How well do first-principles methods describe CsTb2Ag3Se5 (Cmcm)?

Volume: expt.: 26.14 Å³/atom (diffraction) | calculated: r2SCAN+rVV10 26.01 Å³/atom